Calculations on MgO with PBE yield a theoretical band-gap energy of 4.5 eV. When it is measured, the band gap is 7.8 eV.
Calculations on the (100) surface of Cu2Sb-type MnAlGe (space group P4/nmm) (5.8 Å film) with SevenNet-0 (machine-learned potential) yield a surface formation energy of 1.0 J m-2.
With PBE, we obtain for the (010) surface of PdNiGe2 (space group P21/m) (7.1 Å film) a nearest-neighbor distance averaged over all atoms of 2.384 Å, a vertical distance between the film's topmost and bottommost nuclei of 5.344 Å and a shortest interatomic distance of 2.313 Å.
Calculations on the (110) facet of L10 NiFe (space group P4/mmm) (film thickness 7.1 Å) with CHGNet 0.3.0 (machine-learned potential) yield a surface formation energy of 1.4 J m-2.
Calculations on Sc$_{3}$AlIn$_{2}$N$_{6}$ (space group Cm) with PBE (remark: doubtful: it includes the strain energy of another functional's geometry) yield an alloy formation enthalpy from the Cm parent compounds ScInN$_{2}$ and ScAlN$_{2}$ of 33.09 meV/atom.
Calculations on a substitutional P impurity at the Se site in PdTeSe (space group P3m1) (x_P = 25%) with LDA yield a density of electronic states g(E) within roughly 0.4 eV on either side of the Fermi level of 0.394 states/eV per atom.
With PBE, we obtain for half-Heusler VCoSn (space group F-43m) a frequency of the highest optical mode at Γ in the computed cell of 275.4 1/cm.
Calculations on the (110) facet of GaAs (film thickness 10.1 Å) with HSE06 yield a theoretical minimum direct energy gap of 1.856 eV. As measured, bulk GaAs (cubic, F-43m) has a band gap of 1.42 eV (direct).
With r²SCAN, we obtain for RuNiAl2 (space group P4/mmm) a ΔH$_{f}$ of -0.7 eV per atom.
Calculations on the (010) facet of HfPtSi (space group Pnma) (film thickness 7.8 Å) with rev-vdW-DF2 yield an electron work function of 4.8 eV.
With PBE+D3(BJ), we obtain for a two-dimensional crystal of BiSbSeTe$_{2}$ (space group R3m) (2-layer slab) (remark: doubtful) an electron affinity χ of 4.4 eV.
With PBE, we obtain for SnSi$_{4}$Ge$_{5}$ (space group Imm2) a cell length a of 4.043 Å, a unit-cell edge length b of 20.24 Å, a c of 5.725 Å, a calculated density of 4.212 g cm⁻³, a nearest-neighbor distance averaged over all atoms of 2.448 Å and a mean separation ⟨d⟩ between germanium and its 4 closest neighbors of 2.481 Å.